monoclinic Ni3CoSi8 (C2/m)
functional: LDA
lattice parameter a: 6.534 Å
unit-cell parameter b: 3.767 Å
unit-cell parameter c: 12.49 Å

monoclinic Al4GaP2Sb3 (Cm), point defect Ge_P (site 1 of 2), 1 in every 6 substituted
functional: PBEsol
lattice parameter a: 7.167 Å
unit-cell parameter b: 4.159 Å
unit-cell parameter c: 17.30 Å
doped-site bond distance d_avg, averaged over the 4 nearest neighbours: 2.484 Å
relative change in volume per atom: 0.460 %

orthorhombic NbTiSi4 (F222)
functional: PBE
lattice parameter a: 4.818 Å
unit-cell parameter b: 8.331 Å
unit-cell parameter c: 8.638 Å
density ρ: 4.849 g/cm^3
mean distance to the closest neighbouring atom: 2.552 Å
minimum nearest-neighbour distance: 2.533 Å

trigonal YAuS2 (P3m1)
functional: PBE
lattice parameter a: 4.462 Å
unit-cell parameter c: 5.725 Å
density ρ: 5.886 g/cm^3
mean distance to the closest neighbouring atom: 2.583 Å
average bond length from S to its 4 closest atoms: 2.642 Å

monoclinic Ru3PbO8 (C2/m), point defect Fe_Ru (site 2 of 2), 1 in every 6 substituted
functional: PBEsol
lattice parameter a: 8.952 Å
unit-cell parameter b: 6.399 Å
unit-cell parameter c: 4.644 Å
doped-site bond distance d_avg, averaged over the 6 nearest neighbours: 1.903 Å
relative change in volume per atom: -1.945 %

L12 Pd3Fe (Pm-3m), Zn substituting for Fe, 1 in 8
functional: PBE
lattice parameter a: 3.889 Å
doped-site bond distance d_avg, averaged over the 12 nearest neighbours: 2.771 Å
relative change in volume per atom: 0.166 %

hexagonal hafnium carbide (P6_3mc)
functional: PBEsol
lattice parameter a: 3.773 Å
unit-cell parameter c: 9.221 Å

rhombohedral PbAlRh4Zr2 (R-3m)
functional: PBEsol
lattice parameter a: 4.478 Å
unit-cell parameter c: 22.79 Å

aluminum, slab cut parallel to the (0001) plane, with a thickness of about 12 Å
functional: PBE
lattice parameter a: 2.854 Å
mean distance to the closest neighbouring atom: 2.854 Å
vertical height h between the lowest and highest atoms: 9.490 Å

tetragonal In2PAs (P-4m2)
functional: PBEsol
lattice parameter a: 4.232 Å
unit-cell parameter c: 5.980 Å

Nb2W2SSe7 (Pm), Br substituting for Se (site 7 of 7), 1 in 14
functional: PBE+D3(BJ)
lattice parameter a: 5.766 Å
unit-cell parameter b: 3.330 Å
unit-cell parameter c: 12.68 Å
doped-site bond distance d_avg, averaged over the 3 nearest neighbours: 2.660 Å
relative change in volume per atom: 0.474 %

NiAs-type chromium monotelluride (P6_3/mmc), point defect Br_Te, 16.7% Br-doped
functional: r2SCAN
lattice parameter a: 4.120 Å
unit-cell parameter c: 6.501 Å
doped-site bond distance d_avg, averaged over the 6 nearest neighbours: 2.932 Å
relative change in volume per atom: 0.617 %

tetragonal RhLi4H4 (I4/m)
functional: PBEsol
lattice parameter a: 6.231 Å
unit-cell parameter c: 4.025 Å
measured: a = 6.36 Å (single crystal, single-crystal X-ray precession photographs)

orthorhombic silicon disulfide
functional: PBE+D3(BJ)
lattice parameter a: 5.391 Å
unit-cell parameter b: 9.545 Å
unit-cell parameter c: 5.520 Å
measured: a = 5.564 Å (structure determination, on the paper's own axes)

orthorhombic Ga3PAs2 (Imm2)
functional: PBE
lattice parameter a: 4.006 Å
unit-cell parameter b: 12.02 Å
unit-cell parameter c: 5.663 Å
density ρ: 4.751 g/cm^3
mean distance to the closest neighbouring atom: 2.421 Å
minimum nearest-neighbour distance: 2.388 Å

orthorhombic HfZr3Se8 (Pmm2)
functional: PBE+D3(BJ)
lattice parameter a: 3.734 Å
unit-cell parameter b: 10.71 Å
unit-cell parameter c: 7.746 Å
density ρ: 5.813 g/cm^3
mean distance to the closest neighbouring atom: 2.596 Å
average interlayer spacing: 7.746 Å

triclinic lead oxalate (P-1)
functional: rev-vdW-DF2
lattice parameter a: 5.536 Å
unit-cell parameter b: 5.670 Å
unit-cell parameter c: 6.841 Å
density ρ: 5.319 g/cm^3
mean distance to the closest neighbouring atom: 1.440 Å
average interlayer spacing: 4.174 Å

hexagonal SnGe2 (P-6m2)
functional: PBE
lattice parameter a: 4.272 Å
unit-cell parameter c: 21.16 Å

trigonal bismuth monotelluride (P-3m1), point defect Se_Te (site 3 of 3), 16.7% Se-doped
functional: PBE+D3(BJ)
lattice parameter a: 4.388 Å
unit-cell parameter c: 23.65 Å
doped-site bond distance d_avg, averaged over the 6 nearest neighbours: 3.093 Å
relative change in volume per atom: -2.422 %

B2 RuAl (Pm-3m), Si substituting for Al, 1 in 16
functional: r2SCAN
lattice parameter a: 2.977 Å
doped-site bond distance d_avg, averaged over the 8 nearest neighbours: 2.527 Å
relative change in volume per atom: -0.550 %

B2 MnV, point defect Mo_Mn, 6.25% Mo-doped
functional: PBE
lattice parameter a: 2.886 Å
doped-site bond distance d_avg, averaged over the 8 nearest neighbours: 2.538 Å
relative change in volume per atom: 1.489 %

trigonal AlIn2P2As (P3m1)
functional: PBE
lattice parameter a: 4.153 Å
unit-cell parameter c: 10.21 Å

orthorhombic SbTe2I (Pmma)
functional: PBEsol
lattice parameter a: 11.56 Å
unit-cell parameter b: 4.256 Å
unit-cell parameter c: 5.663 Å
density ρ: 6.005 g/cm^3
mean distance to the closest neighbouring atom: 2.888 Å
minimum nearest-neighbour distance: 2.746 Å

trigonal VTiZrN3 (P3m1)
functional: PBEsol
lattice parameter a: 3.040 Å
unit-cell parameter c: 7.375 Å

rhombohedral indium (R-3m)
functional: PBE
lattice parameter a: 3.538 Å
unit-cell parameter c: 7.585 Å
density ρ: 6.956 g/cm^3
mean distance to the closest neighbouring atom: 3.250 Å
minimum nearest-neighbour distance: 3.250 Å
measured: In (distorted ccp, I4/mmm): density 7.31 g/cm³

rhombohedral zinc germanium nitride (R3m), point defect Ag_Zn, 1 in every 7 substituted
functional: PBE
lattice parameter a: 3.228 Å
unit-cell parameter c: 16.20 Å
doped-site bond distance d_avg, averaged over the 4 nearest neighbours: 2.191 Å
relative change in volume per atom: 1.726 %

orthorhombic BiCuTeSe (Pmc2_1)
functional: PBE
lattice parameter a: 4.250 Å
unit-cell parameter b: 4.369 Å
unit-cell parameter c: 12.63 Å
density ρ: 6.784 g/cm^3
mean distance to the closest neighbouring atom: 2.544 Å
minimum nearest-neighbour distance: 2.432 Å

trigonal In6As5Sb (P3m1)
functional: r2SCAN
lattice parameter a: 4.362 Å
unit-cell parameter c: 21.57 Å

orthorhombic NbTa2N3 (Pmc2_1)
functional: PBE
lattice parameter a: 2.922 Å
unit-cell parameter b: 9.063 Å
unit-cell parameter c: 5.235 Å

rutile HfO2 (P42/mnm)
functional: PBE
lattice parameter a: 4.881 Å
unit-cell parameter c: 3.238 Å
density ρ: 9.064 g/cm^3
mean distance to the closest neighbouring atom: 2.104 Å
minimum nearest-neighbour distance: 2.104 Å
measured: HfO2 (phase not stated): density 10.01 g/cm³

trigonal Al3PAs2 (P3m1)
functional: PBE
lattice parameter a: 3.998 Å
unit-cell parameter c: 9.793 Å

tetragonal SnPb3SeTe3 (P4/mmm), point defect P_Se, 1 in every 4 substituted
functional: r2SCAN
lattice parameter a: 4.508 Å
unit-cell parameter c: 12.80 Å
doped-site bond distance d_avg, averaged over the 6 nearest neighbours: 2.987 Å
relative change in volume per atom: -1.303 %